## Pd₃Cu₂Sb (space group P2/m)
HSE06 results
computed band gap: 0.0 eV

## Sr2Pt2InSn3 (space group P1)
r2SCAN results
computed band gap: 0.0 eV

## ScMo₂Al₄(101) surface (space group I4/mmm), 8.2 Å thick layer
HSE06 results
computed band gap: 0.0 eV

## β-Mn₂V₂O₇ (space group C2/m)
HSE12 results
computed band gap: 2.2 eV
lab value: band gap 1.75 eV (beta, monoclinic thortveitite-like, powder, UV-vis diffuse reflectance)

## Hf₂Ni₄ZnIn(10-10) surface (space group P-3m1), 10.8 Å thick layer
r2SCAN results
computed band gap: 0.0 eV

## ε-In₂S₃(11-20) surface, 9.9 Å thick layer
HSE06 results
computed band gap: 1.5 eV
lab value: bulk In2S3 (I41/amd): band gap 2.1 eV

## HfZr6Ti5Fe2Se4 (space group Cm)
AM05 results
computed band gap: 0.0 eV

## Fe(11-20) surface (space group P6/mmm), 5.7 Å thick layer
MGGAC results
computed band gap: 0.0 eV
lab value: bulk Fe (Im-3m): band gap 0 eV (a metal, no gap)